DFT results

r²SCAN+U predicts that Ag3CoCl8 [P-3] has a ρ_calc of 3.78 g/cm3 and a formation energy with respect to competing phases of 26 meV per atom.
PBE predicts that Pd6AlGe2 [P-62m, hexagonal] has a ρ_calc of 9.75 g/cm3, a cohesion energy of 4.29 eV atom⁻¹ and a density of states at the Fermi energy of 0.35 per eV per atom.
r2SCAN gives Cu2HgGeS4 [Pc, monoclinic] a cell volume per atom of 19.9 Å^3/atom. In experiments on Cu2HgGeS4 (I-42m), the volume is 19.84 Å³/atom (diffraction).
r2SCAN gives SrZn(CO3)2 [I-42d] an enthalpy of formation of -1.98 eV atom⁻¹.
HSE06 predicts that Cu2BeSiTe4 [I-4, tetragonal] has a calculated energy band gap of 1.34 eV.
PBEsol, harmonic predicts that Pt3Au2Ga6Al4 [R-3m, rhombohedral] has a PBEsol frequency of the lowest zone-center optical mode (imaginary given as negative) of 23 cm-1, a PBEsol maximum zone-center phonon frequency without the nonanalytic term of 292 cm-1, a lowest phonon frequency at cell-doubling q-points (PBEsol, negative if imaginary) of 14 cm-1, a largest imaginary phonon frequency from PBEsol (shown as negative, 0 if none) of 0 cm-1, a maximum phonon frequency (PBEsol) of 313 cm-1 and a ⟨ω_ph⟩ from PBEsol of 160 cm-1.
r2SCAN predicts that LaNi2Sn2 [I4/mmm, tetragonal] has a ρ_calc of 7.88 g/cm3, a formation energy with respect to competing phases of 49 meV per atom, a cohesion energy of 4.48 eV atom⁻¹ and a density of states at the Fermi energy of 0.75 per eV per atom.
r2SCAN gives potassium tetraoxorhenate(VII) (KReO4) [Cmcm, orthorhombic] an enthalpy of formation of -2.01 eV atom⁻¹. As measured, KReO4 (I41/a) has a formation enthalpy of -263 kcal/mol, or -1.9 eV/atom.
r²SCAN+rVV10 gives RbAlSiO4 [P6_3, hexagonal] a cell volume per atom of 14.9 Å^3/atom.
r2SCAN gives Zr3Co3Ge3H2 [P-62m, hexagonal] a ρ_calc of 7.89 g/cm3, a formation energy with respect to competing phases of 0 meV per atom, a cohesion energy of 4.90 eV atom⁻¹ and a density of states at the Fermi energy of 0.33 per eV per atom.
r2SCAN gives rock-salt gadolinium monoarsenide a cell volume per atom of 25.5 Å^3/atom. In experiments on GdAs (Fm-3m), the volume is 25.08 Å³/atom (diffraction).
HSE06 gives ordered In0.2Al0.8As [I-4, tetragonal] a calculated energy band gap of 2.14 eV.
r2SCAN predicts that NaNiCoF6 [R3] has a cohesion energy of 4.12 eV atom⁻¹.
PBEsol+DMFT on the frontier bands at 600 K, paramagnetic predicts that rock-salt cobalt monoxide (kelvin: 600) has a paramagnetic DMFT energy gap in a low-energy model of the frontier bands of 2.5 eV and a long-lived local moment along one axis from paramagnetic DMFT on the frontier bands of 3 Bohr magnetons.
r2SCAN gives Sr2CuTeO6 [I4/m] a ρ_calc of 6.12 g/cm3 and a cohesion energy of 4.71 eV atom⁻¹.
HSE06 gives RbLiTe [P4/nmm, tetragonal] a calculated energy band gap of 3.16 eV.
r²SCAN+rVV10 gives K4S3 [R-3m, rhombohedral] an enthalpy of formation of -1.10 eV atom⁻¹.
PBE predicts that NbOsSb [F-43m, cubic] has a cell volume per atom of 20.1 Å^3/atom.
r²SCAN+U predicts that Ni4MnO5 [P63/mmc] has a highest magnetic moment on any atom of 4.20 Bohr magnetons, a magnetic polarization J of 0.00 T and an E(lowest non-FM order) − E(FM) of -91 meV per magnetic atom.
r²SCAN+U+rVV10 predicts that Mn2F5 [P-1] has a cell volume per atom of 13.1 Å^3/atom.
a learned potential, on a structure that the potential relaxed and DFT didn't gives Bi3O4Cl [P4/mmm, tetragonal] a volume after relaxation with a machine-learning interatomic potential instead of DFT of 16.89 Å^3/atom, a ΔE_f with both energy and relaxation from an ML potential instead of DFT of -1.240 eV atom⁻¹ and a ΔE_MLIP vs. competing phases (MLIP-relaxed, not DFT-relaxed) of 8 meV per atom. When Bi3O4Cl (C2/c) is measured, the volume is 18.66 Å³/atom (293 K, diffraction).
r2SCAN gives Sr2CaIr3 [P6_3/mmc, hexagonal] a net spin moment of 0.00 Bohr magnetons per atom.
PBEsol gives Sm2CuIn3 [Pmm2, orthorhombic] an energy to promote an f electron to empty band states (Hubbard-I limit) of 5.6 eV.
HSE06 predicts that CsHoS2 [P6_3/mmc, hexagonal] (remark: 4f levels left out) has a calculated E_g^dir of 3.68 eV.
r2SCAN gives CeB2C2 [I4/mcm, tetragonal] a cell volume per atom of 11.1 Å^3/atom. In the lab, CeB2C2 (P4/mbm) shows a volume of 11.22 Å³/atom (diffraction).
r²SCAN+rVV10 gives BaNi2GeP [Cmcm, orthorhombic] (non-spin-polarized) a cell volume per atom of 19.2 Å^3/atom.
r2SCAN gives Rb2LiAlF6 [P-3m1] an enthalpy of formation of -3.46 eV atom⁻¹.
HSEsol predicts that TlAlTe2 [I-42d, tetragonal] has a calculated energy band gap of 2.13 eV.
r2SCAN gives Ca3PrPd2Hg2 [P4/mmm] (remark: 4f moments left out; the magnetic order is undecided) a net spin moment of 0.06 Bohr magnetons per atom.
r²SCAN+U gives titanium(III) borate (TiBO3) [C2/c, monoclinic] a ρ_calc of 3.73 g/cm3.
r²SCAN+rVV10 predicts that Mn3Sb2S6 [C2, monoclinic] has a net spin moment of 0.00 Bohr magnetons per atom.
r2SCAN predicts that CsAlGeSi4 [Ama2, orthorhombic] has an enthalpy of formation of -0.02 eV atom⁻¹.